Calculated properties

When BiGaO2S in #99 is calculated with r2SCAN+D3(BJ), the volume per atom is 15.9 Å^3/atom. When MnAu4 in #12 is calculated with HSEsol (remark: not the ground state), the volume per atom is 16.7 Å^3/atom. We ran DFT-r2SCAN on Ca2PtGaN in #123 and found that its volume per atom is 19.2 Å^3/atom. When MgCd2Zn2O5 in #160 is calculated with SevenNet-l3i5 (machine-learned potential), the volume per atom is 14.1 Å^3/atom. We ran PET-OMat-S+D3(BJ) (machine-learned potential) on SrMg2Sb2 in #164 and found that its volume per atom is 29.4 Å^3/atom. In experiments on SrMg2Sb2 (P-3m1), the volume is 29.96 Å³/atom (diffraction). We ran DFT-PBEsol on Y2SiSe in #141 and found that its volume per atom is 23.6 Å^3/atom. When Hf4Mn in #87 is calculated with DFT-PBEsol, the volume per atom is 19.0 Å^3/atom. When CsAgAsCl6 in C2 is calculated with r2SCAN+SOC, the volume per atom is 33.8 Å^3/atom. We ran rigid-ion Morse (force field) on SnSiO4 in #82 (10 GPa) and found that its volume per atom is 12.4 Å^3/atom. When CaGeTe2 in #1 is calculated with DFT-r2SCAN, the volume per atom is 31.2 Å^3/atom. We ran DFT-HSE06 on InSnSb in #186 (uniaxial [0001] strain of +1.2%) and found that its volume per atom is 29.9 Å^3/atom. When As4S3O in #1 (-3% (001) biaxial strain) is calculated with HSE06+D3(BJ), the volume per atom is 20.0 Å^3/atom. When NiAs-type NbS in P63/mmc (+3% biaxial strain in the (10-10) plane) is calculated with vdW-DF3-opt1, the volume per atom is 15.8 Å^3/atom. Experiment gives unstrained NbS (P63/mmc) a volume of 15.42 Å³/atom (diffraction). When InGa2AlSb4 in #82 (uniaxial [110] strain of +2%) is calculated with DFT-HSE06, the volume per atom is 30.8 Å^3/atom. We ran vdW-DF3-opt2 on CaZn3Se3Te in R3m and found that its volume per atom is 27.0 Å^3/atom. We ran BLYP on Ga4Cd in #12 (remark: doubtful: it relaxed to a cell whose proportions differ from the given one's by over 8%) and found that its volume per atom is 24.3 Å^3/atom.